First-principles data

Al8 N3 P2 Sb3 (#156); SCAN (remark: doubtful: it includes the strain energy of another functional's geometry); E_form -0.38 eV atom⁻¹
2H-tantalum disulfide (#194); LDA; E_form -1.34 eV atom⁻¹ [measured: formation enthalpy -354 kJ/mol (powder, Kubaschewski's thermochemical tables)]
HgPbF6 (P4/mmm); PBE+D3(BJ); E_form -1.63 eV atom⁻¹
RbVFeF7 (Cmcm); PBE+U; E_form -2.93 eV atom⁻¹
Re2Al (I4/mmm); AM05; E_form -0.25 eV atom⁻¹
lead fluoride (#136); PET-MAD-S 1.6 (machine-learned potential); E_form -2.51 eV atom⁻¹ [measured: PbF2 (phase not stated): formation enthalpy -664 kJ/mol (298 K)]
O8 Si3 Ti1 (#143); SevenNet-l3i5 (machine-learned potential); E_form -2.84 eV atom⁻¹
Au1 Li1 O1 (#70); optB88-vdW (remark: doubtful: it relaxed to a cell whose proportions differ from the given one's by over 8%); E_form -1.12 eV atom⁻¹